Within WC, NbTa2W3 in P-3m1 is found to have a computed VBM–CBM gap of 0.00 eV.
CaF6InV in P312 (uniaxial ε_[0001] = -2.25%, ε⊥ = 0) was studied in HSEsol, where its computed VBM–CBM gap equals 3.12 eV.
As2Bi2HgIn in Pm was studied in HSE12, where its computed VBM–CBM gap equals 0.00 eV.
Al3GaN3P in Cm ((010) plane strained biaxially by +3%, remaining dimensions unchanged) was studied in HISS (remark: doubtful), where its computed VBM–CBM gap equals 0.61 eV.
Ba2Te3S in P1 was studied in WC (remark: doubtful: the k-mesh, or the interpolation on it, may be too coarse), where its computed VBM–CBM gap equals 0.00 eV.
Within HSE06, Ga2GeMgN4 in I-42m is found to have a computed VBM–CBM gap of 3.44 eV.
C6Si5V in P3m1 was studied in HSE06, where its computed VBM–CBM gap equals 0.00 eV.
Within r2SCAN+SOC, AlGa3Ge2Rb4Si2 in Imm2 is found to have a computed VBM–CBM gap of 0.23 eV.
Li3SSbSe3 in Cm was studied in vdW-DF3-opt2, where its computed VBM–CBM gap equals 1.37 eV.
CdHgZn2Se4 in Amm2 was studied in M05-2X, where its computed VBM–CBM gap equals 3.76 eV.
Ba4SrN2S2 in C2/m was studied in HSE06, where its computed VBM–CBM gap equals 1.48 eV.
LuMo5 in P4/mmm (uniaxial ε_[100] = +1%, ε⊥ = 0) was studied in r2SCAN, where its computed VBM–CBM gap equals 0.00 eV.
AgCs4I3 in Cmmm (pressure: 4 GPa) was studied in HSE06, where its computed VBM–CBM gap equals 2.08 eV.
F2Ir2SSe in Pm was studied in HSE06+D3, where its computed VBM–CBM gap equals 2.43 eV.
Ni3Sn in P63/mmc (-1.2% uniaxial strain along [1-100]) was studied in HSEsol+SOC, where its computed VBM–CBM gap equals 0.00 eV. In experiments on unstrained Ni3Sn (P63/mmc), the band gap is 0 eV (a metal, no gap).
Cd4S4SeZn in R3m was studied in HISS, where its computed VBM–CBM gap equals 2.54 eV.
O2RbSb in C2/c (fixed CsSbO2 cell) was studied in HSE06, where its computed VBM–CBM gap equals 3.27 eV.
BeHgS2 in Pmc2_1 was studied in HSE06, where its computed VBM–CBM gap equals 2.15 eV.
Within LDA, F6MgSn in R-3 is found to have a computed VBM–CBM gap of 3.43 eV.
Al2AsIn3P4 in R3m (fixed Ga3Al2P4As cell) was studied in sX-LDA, where its computed VBM–CBM gap equals 1.22 eV.
Within B1WC, MgO (shear strain of +4.5% between the [001] and [110] directions) is found to have a computed VBM–CBM gap of 6.08 eV. In experiments on unstrained MgO (magnesia, Fm-3m), the band gap is 7.8 eV.
HfLuN in P-6m2 (fixed ScHfN cell) was studied in r2SCAN+SOC, where its computed VBM–CBM gap equals 0.00 eV.
Within GW (G0W0@PBEsol), Al2GaIn2N5 in Imm2 is found to have a computed VBM–CBM gap of 2.02 eV.
TlSiS3 in P-31m (+1.5% biaxial strain in the (0001) plane, other dimensions held) was studied in r2SCAN+D4, where its computed VBM–CBM gap equals 0.44 eV.